Simulation summary

Task: estimate the EAM (force field) result for rhombohedral Pd$_2$Co$_3$ (space group R-3m, No. 166) (remark: without LO-TO splitting).
Answer: ω$_{max}$(Γ) 276 cm⁻¹

Q: What does PBEsol give for trigonal Ge$_7$Si (space group P3m1, No. 156) (-1.5% uniaxial strain parallel to [11-20]) (remark: without LO-TO splitting)?
A: The ω$_{max}$(Γ) is 391 cm⁻¹.

Task: estimate the SevenNet-l3i5 (machine-learned potential) result for hexagonal copper(II) oxide (CuO) (space group P6$_3$mc, No. 186) (remark: doubtful: it relaxed to a cell whose proportions differ from the given one's by over 8%; without LO-TO splitting).
Answer: ω$_{max}$(Γ) 342 cm⁻¹
Experiment gives CuO (monoclinic tenorite, C2/c) a highest zone-centre phonon of 633.5 cm⁻¹ (powder, in situ Raman).

Task: estimate the MACE-MPA-0 (machine-learned potential) result for Ta3SbO10 (space group Pmm2) (remark: without LO-TO splitting).
Answer: ω$_{max}$(Γ) 901 cm⁻¹

Q: What does PET-OMAD-S (machine-learned potential) give for hexagonal Ti$_3$Al$_3$C$_5$ (space group P6$_3$/mmc, No. 194) (remark: without LO-TO splitting)?
A: The ω$_{max}$(Γ) is 932 cm⁻¹.

Task: estimate the PBE result for rhombohedral WTeO$_6$ (space group R-3, No. 148) (+3% biaxial strain parallel to (0001)) (remark: without LO-TO splitting).
Answer: ω$_{max}$(Γ) 928 cm⁻¹

Task: estimate the PET-OMat-S (machine-learned potential) result for PtPdTe2S2 (space group P2/m) (remark: without LO-TO splitting).
Answer: ω$_{max}$(Γ) 318 cm⁻¹

Task: estimate the SevenNet-l3i5 (machine-learned potential) result for orthorhombic HfZr$_3$S$_8$ (space group Cmmm, No. 65) (remark: doubtful: it relaxed to a cell whose proportions differ from the given one's by over 8%; without LO-TO splitting).
Answer: ω$_{max}$(Γ) 355 cm⁻¹

Task: estimate the EAM (force field) result for tetragonal Fe$_9$PtPd$_2$ (space group P4/mmm, No. 123) (remark: without LO-TO splitting).
Answer: ω$_{max}$(Γ) 254 cm⁻¹

Task: estimate the r2SCAN result for tetragonal silver monoxide (AgO) (space group P4$_2$/mmc, No. 131) (ε$_{biax}$ = +1.5% in the (001) plane, all other strains zero) (remark: without LO-TO splitting).
Answer: ω$_{max}$(Γ) 446 cm⁻¹

Q: What does r2SCAN+D3(BJ) give for matlockite-type bismuthyl bromide (ε = +1.5% along [100], all other strain components zero) (remark: without LO-TO splitting)?
A: The ω$_{max}$(Γ) is 467 cm⁻¹.

Q: What does PET-OMat-S (machine-learned potential) give for cubic La$_4$Se$_3$S (space group Pm-3m, No. 221) (remark: without LO-TO splitting)?
A: The ω$_{max}$(Γ) is 201 cm⁻¹.